Rh2MoTa in No. 123 ((1+1) SL) was studied in SevenNet-l3i5 (machine-learned potential), where its volume equals 15 Å³/atom. YLaN2 in No. 129 ((4+4) SL) was studied in PET-OMat-S (machine-learned potential), where its volume equals 17 Å³/atom. A15 SnV3 was studied in HSE06, where its volume equals 15 Å³/atom. Measurements on it find a volume of 15.39 Å³/atom (diffraction). InPtBaGe2 in No. 107 was studied in HSE06, where its volume equals 23 Å³/atom. Ca6SiGeO2 in P4/mmm (1 + 1 superlattice) was studied in r2SCAN, where its volume equals 21 Å³/atom. Fe2Mn in No. 69 was studied in PBEsol, where its volume equals 11 Å³/atom. SrNa2SeS in No. 164 ((2+2) SL) was studied in PET-OMat-S (machine-learned potential), where its volume equals 27 Å³/atom. Al2Si2SbP in No. 7 ((2+2) SL) was studied in PBEsol, where its volume equals 23 Å³/atom. Mg2C3 in No. 12 was studied in PBEsol, where its volume equals 11 Å³/atom. CoFeMn10 in No. 65 ((2+2) SL) was studied in MEAM (force field), where its volume equals 12 Å³/atom. Ga2ZnCuHf4 in No. 166 was studied in PBEsol, where its volume equals 17 Å³/atom. Within r2SCAN, Hf2ScAs in No. 63 is found to have a volume of 20 Å³/atom. Ag2TiHf in No. 25 ((3+3) SL) was studied in PBEsol, where its volume equals 18 Å³/atom. Within r2SCAN, ZnMnSr2O2Se2 in No. 156 is found to have a volume of 21 Å³/atom. Within MACE-MPA-0 (machine-learned potential), PdNiCo8 in No. 59 ((2+2) SL) is found to have a volume of 11 Å³/atom. EuRbO2 in No. 166 was studied in MACE-MPA-0 (machine-learned potential), where its volume equals 18 Å³/atom. In experiments on it, the volume is 17.98 Å³/atom (diffraction). Pt5Cd in Cmmm was studied in SevenNet-0 (machine-learned potential), where its volume equals 16 Å³/atom. Within r2SCAN+D3(BJ), 1T-NbS2 in P-3m1 is found to have a volume of 19 Å³/atom. Within r2SCAN, Ru2BC in P-6m2 (2 + 2 superlattice) is found to have a volume of 10 Å³/atom. WReLi4S6 in No. 155 ((2+2) SL) was studied in PET-OMat-S (machine-learned potential), where its volume equals 15 Å³/atom. Within HSE06, RbCsC2N2 in No. 7 ((2+2) SL) is found to have a volume of 24 Å³/atom. Within PET-MAD-S 1.6 (machine-learned potential), NbHfSi2C4 in No. 6 ((2+2) SL) is found to have a volume of 12 Å³/atom. BaSnN2 in I-42d was studied in PET-OMat-S (machine-learned potential), where its volume equals 19 Å³/atom. Within PBEsol, BeCaSbH in No. 156 is found to have a volume of 17 Å³/atom.